Calculated properties

PET-OMat-S (machine-learned potential) predicts that the (10-10) surface of Zr6CuTe2 (space group P-62m) (13.1 Å film) has a surface energy γ of 1.08 J m-2. HSE06 gives a substitutional Cs impurity at the Ba site (CsBa) in K2NiF4-type Ba2ZrO4 (1/10 substitution) a calculated max. energy gap near EF of 4.187 eV, a calculated HOMO-LUMO energy gap ΔEHL of 0.248 eV and a highest spin moment of any atom of 0.495 μ_B. SevenNet-l3i5 (machine-learned potential) gives Mn2PtCu (space group F222) (remark: not the ground state) an atomic volume of 14.2 Å³/atom. HSE06 gives Bi substituting for Si (next to 6 Ni, 1 Ru and 6 Si) in RuNi3Si4 (space group R3) (1 in 16) a substitution energy of 3.48 eV. EV93 gives a substitutional Bi impurity at the Cd site (BiCd) (site 1 of 3) in Cd3ZnTe4 (space group Pm) (1/12 substitution) a calculated max. energy gap near EF of 1.338 eV and a calculated HOMO-LUMO energy gap ΔEHL of 0.000 eV. SevenNet-l3i5 (machine-learned potential) predicts that TlHgInBr5Cl (space group P1) has a bulk modulus B of 10 GPa. PBEsol gives the (11-20) surface of Rb3OI (space group P63/mmc) (15.4 Å film) a surface energy γ of 0.12 J m-2. PBEsol gives a RuAl12(001) slab (space group Im-3) (film thickness 11.2 Å) a surface energy γ of 1.26 J m-2. PBEsol predicts that a Ra2TeF2(100) slab (space group I4/mmm) (film thickness 8.9 Å) has a surface energy γ of 0.69 J m-2. r2SCAN gives Mg6CrS8 (space group Fm-3m) a DOS within ~0.4 eV of EF of 0.501 states/eV per atom, a spin polarization P close to the Fermi level of 45.97 % and a highest spin moment of any atom of 2.769 μ_B. SevenNet-0 (machine-learned potential) predicts that Sc4S5Se (space group C2/m) has an atomic volume of 22.6 Å³/atom. SevenNet-l3i5 (machine-learned potential) predicts that a substitutional Hf impurity at the Sr site (HfSr) in Sr2CoPdN (space group P4/mmm) (1/12 substitution) has a substitution energy of -0.55 eV. PBEsol gives a substitutional Nb impurity at the Sc site (NbSc) (4-fold site) in Sc2CrC2 (space group C2/m) (1/12 substitution) a DOS within ~0.4 eV of EF of 0.589 states/eV per atom. HSE06 predicts that LuSF (space group R-3m) has an atomic volume of 18.5 Å³/atom. In the lab, it shows a volume of 18.72 Å³/atom (diffraction). HSE06 predicts that CoNiAuCuN (space group Pmmm) has a highest spin moment of any atom of 2.058 μ_B. MACE-MPA-0 (machine-learned potential) predicts that a (001) slab of ytterbium dodecaboride (YbB12) (space group Fm-3m) (film thickness 11.2 Å) has a surface energy γ of 3.23 J m-2.